| compound | symmetry | case | measured | theory | remark | result |
|---|---|---|---|---|---|---|
| intermetallic Mn2Ga3 | P4/m | spins ferromagnetic | - | PBEsol | - | volume 13.5 Å³ per atom |
| lithium silver aluminum selenide (LiAgAl2Se4) | I-4 | - | - | HISS | - | elastic Debye temperature 256.9 K |
| KLiTlBi | R3m | - | - | MVS | - | electron effective mass 0.29 electron masses |
| D022 NbAl3 | I4/mmm | +2% biaxial strain in the (110) plane, other dimensions held | - | LDA (VWN) | - | density of states within about 0.2 eV of the Fermi level 0.173 states/eV per atom; mean Fermi velocity 2.822 10⁵ m/s |
| C20H20S2 | P-1 | - | - | GW (G₀W₀@HSE06) | - | calculated smallest direct gap 4.842 eV |
| ordered Sn0.2Ge0.8Se | C2/m | - | - | MACE-MPA-0 (machine-learned potential) | - | volume 23.6 Å³ per atom |
| C9H9ClN2O2 | P-1 | +0.8% biaxial strain in the (001) plane | C9H9ClN2O2 (P-1): a = 7.162, b = 7.417, c = 9.469 Å (298 K, X-ray diffraction, on the paper's own axes) | r2SCAN+D3(BJ) | - | lattice constant a 7.007 Å; lattice constant b 7.338 Å; lattice constant c 9.268 Å; density 1.583 g/cm³; mean distance to the nearest neighbour 1.197 Å; shortest distance from Cl to its first shell of neighbours 1.747 Å |
| Sn2Hg6Se6TeS | Imm2 | - | - | HSE06 | - | calculated band gap 0.00 eV |
| MgLi2SiS2Se2 | Pm | Pm order with 58% unlike pairs | - | HSE06 | doubtful: it includes the strain energy of another functional's geometry | energy relative to the C2 order 3.274 meV/atom |
| Heusler FeCo2Ge | - | -1% biaxial strain in the (110) plane | unstrained FeCo2Ge (full-Heusler, Fm-3m): saturation moment per atom 1.385 μB | r²SCAN | - | magnetic moment 1.50 μB per atom |
| terbium copper arsenide (TbCuAs2) | P4/nmm | -0.75% biaxial strain in the (001) plane | - | PBEsol | - | magnetic moment 1.51 μB per atom |
| strontium lanthanum gallium oxide (SrLaGaO4) | I4mm | - | - | r²SCAN | - | hole mass (harmonic mean over directions) 2.298 m_e |
| hafnium vanadium fluoride (HfVF6) | I4/mmm | - | - | rSCAN | - | magnetic moment 0.00 μB per atom |
| Ta4MoSSe9 | R3m | +1.2% biaxial strain in the (0001) plane | - | rVV10 | - | calculated band gap 0.00 eV |
| Hf2Ge2TiO10 | R3m | - | - | MS1 | - | calculated smallest direct gap 2.074 eV |
| intermetallic ScV2Ga4 | I4/mmm | at 8 GPa | - | r²SCAN | - | density of states within about 0.2 eV of the Fermi level 0.441 states/eV per atom |